First-principles data

formula & symmetry & case & theory & remark & result & experiment \\
\hline
Zr$_6$V$_5$BiC$_2$ & R3m, no. 160 & intermediate pair configuration & HSE06 hybrid DFT & doubtful: it includes the strain energy of another functional's geometry & pair binding energy (negative = bound) -0.073 eV & - \\
(110)-oriented Mg$_3$TaPd$_4$ surface & P4/mmm, no. 123 & 10.3 Å slab & r2SCAN meta-GGA & doubtful & density of states within about 0.2 eV of the Fermi energy 0.448 states/eV per atom & - \\
BaBi$_2$O$_4$ & C2/m, no. 12 & 2D sheet, 2L & r2SCAN+D4 & - & theoretical band gap E$_g$ 3.1 eV & - \\
Cs$_6$AgAuO$_2$ & P$\bar{6}$m2, no. 187 & - & DFT-LDA & - & electron effective mass m* 0.56 m_e & - \\
MgGa$_2$ & I4/mmm, no. 139 & - & r2SCAN+SOC & - & cell volume per atom 18 Å^3/atom & MgGa2 (P63/mmc): volume = 19.01 Å³/atom (diffraction) \\
Y2AgNi3Ge4 & C222 & Al substituting for Ge (site 2 of 3), 1 in 12 & DFT (PBEsol) & - & density of states within about 0.4 eV of the Fermi energy 0.481 states/eV per atom & - \\
rock-salt gallium(III) nitride & - & point defect $\mathrm{Sc_{Ga}}$, substitution level 1/16 & vdW-DF3-opt1 & - & theoretical largest E$_g$ near the Fermi energy 0.203 eV; theoretical HOMO-LUMO gap 0.203 eV & undoped GaN (wurtzite, P63mc): band gap = 3.44 eV (300 K) \\
AgInSeTe & R3m, no. 160 & point defect $\mathrm{Br_{Te}}$, substitution level 1/7 & DFT (PBEsol) & - & density of states within about 0.4 eV of the Fermi energy 0.264 states/eV per atom & - \\
(001)-oriented Y$_3$Cu$_4$Si$_2$ surface & C2/m, no. 12 & 7.7 Å slab & DFT (PBEsol) & - & surface energy 1.3 J/m² & - \\
(001)-oriented MnP-type nickel monogermanide surface & - & 11.5 Å slab & DFT (PBEsol) & - & work function φ 4.5 eV & - \\
D019 trititanium aluminide & - & point defect $\mathrm{Au_{Ti}}$, substitution level 1/18 & vdW-DF3-opt1 & - & theoretical HOMO-LUMO gap 0.000 eV & - \\
(010)-oriented Mg$_2$PtPd$_3$ surface & Cmmm, no. 65 & 18.2 Å slab & HSE06 hybrid DFT & - & density of states within about 0.2 eV of the Fermi energy 0.296 states/eV per atom & - \\
Zr3W3Al2C4 & P-3m1 & neutral C-on-Al antisite, 48-atom cell, from the pure elements & DFT (PBEsol) & - & formation energy E$_f$ 4.1 eV & - \\
InGa$_6$P$_7$ & Imm2, no. 44 & point defect $\mathrm{Va_{P}}$[0] (site 1 of 4), 28-atom simulation cell & DFT (PBEsol) & - & theoretical HOMO-LUMO gap 0.000 eV; theoretical largest E$_g$ near the Fermi energy 0.240 eV & - \\
Zr3AlC2 MAX phase & P63/mmc & - & TM & - & density of states within about 0.4 eV of the Fermi energy 0.308 states/eV per atom & - \\
Ca2Ru3O8 & C2/m & (110) surface, 9.9 Å film & HSE06 hybrid DFT & - & magnetic moment 0.2 μB/atom & - \\
Ca$_3$Pd$_2$In$_3$Ge & P$\bar{6}$2m, no. 189 & - & DFT (PBEsol) & - & cell volume per atom 22 Å^3/atom & - \\
(101)-oriented PdNi$_2$Al$_3$ surface & P4/mmm, no. 123 & 8.3 Å slab & HSE06 hybrid DFT & - & density of states within about 0.2 eV of the Fermi energy 0.438 states/eV per atom & - \\
(100)-oriented HfTiZnGa surface & I$\bar{4}$m2, no. 119 & 6.2 Å slab & r2SCAN+SOC & - & theoretical band gap E$_g$ 0.0 eV & - \\
WAlC$_2$ & P3m1, no. 156 & point defect $\mathrm{B_{C}}$ (next to 1 Al and 3 W), substitution level 1/18 & r2SCAN+rVV10 & doubtful: it includes the strain energy of another functional's geometry & ΔE$_{sub}$ 0.5 eV & - \\
WRhNi$_2$ & P4/mmm, no. 123 & - & DFT-LDA & - & density of states within about 0.4 eV of the Fermi energy 1.068 states/eV per atom & - \\
YTlSSe & P63mc & (11-20) surface, 10.1 Å film & DFT (PBEsol) & - & surface energy 0.6 J/m² & - \\
(100)-oriented LaPd$_5$Ag$_2$ surface & I4/mmm, no. 139 & 8.3 Å slab & r2SCAN meta-GGA & doubtful & density of states within about 0.2 eV of the Fermi energy 0.266 states/eV per atom & - \\
LiLaGe2 & Pnma & As substituting for Ge (4-fold site), 1 in 16 & r2SCAN meta-GGA & - & a-axis lattice constant 7.887 Å; b lattice parameter 4.012 Å; unit cell dimension c 10.91 Å; mean distance between the dopant and its 4 nearest neighbours 2.629 Å; relative change in mean atomic volume -0.232 % & - \\
(001)-oriented Au$_6$Cu$_5$ surface & Immm, no. 71 & 17.8 Å slab & EAM (force field) & - & surface energy 1.3 J/m² & - \\
ordered Sb$_2$Se$_{0.5}$Te$_{2.5}$ & Imm2, no. 44 & - & SG4 & doubtful: it includes the strain energy of another functional's geometry & heat of formation 0.0 eV/atom & - \\
MnCo$_2$Ge & P4/mmm, no. 123 & point defect $\mathrm{Si_{Ge}}$, 12.5% Si doping & PBEsol+DMFT & - & largest lasting magnetic moment of any d shell in the paramagnetic regime 3.359 μ_B; maximum short-time (τ = 0) d-shell moment 3.547 μ_B & - \\
Co$_4$Ni$_3$ & Immm, no. 71 & - & PBEsol+DMFT & - & largest lasting magnetic moment of any d shell in the paramagnetic regime 1.017 μ_B; maximum short-time (τ = 0) d-shell moment 1.666 μ_B; quasiparticle mass renormalization 2.393 & - \\
Zr$_8$N$_2$O$_3$ & C2/m, no. 12 & point defect $\mathrm{Bi_{Zr}}$ (next to 1 N and 3 O), substitution level 1/16 & r2SCAN+SOC & - & density of states within about 0.4 eV of the Fermi energy 0.429 states/eV per atom & - \\
Zr3C2Si & P63/mmc & Ge substituting for Si, 1 in 8 & r2SCAN+SOC & - & density of states within about 0.4 eV of the Fermi energy 0.279 states/eV per atom & - \\
SnZnTe$_2$ & - & 2D sheet & r2SCAN meta-GGA & doubtful & electron affinity 4.7 eV & - \\
(010)-oriented In$_4$NP$_2$As surface & Cm, no. 8 & 10.1 Å slab & HSE06 hybrid DFT & - & theoretical band gap E$_g$ 1.1 eV & - \\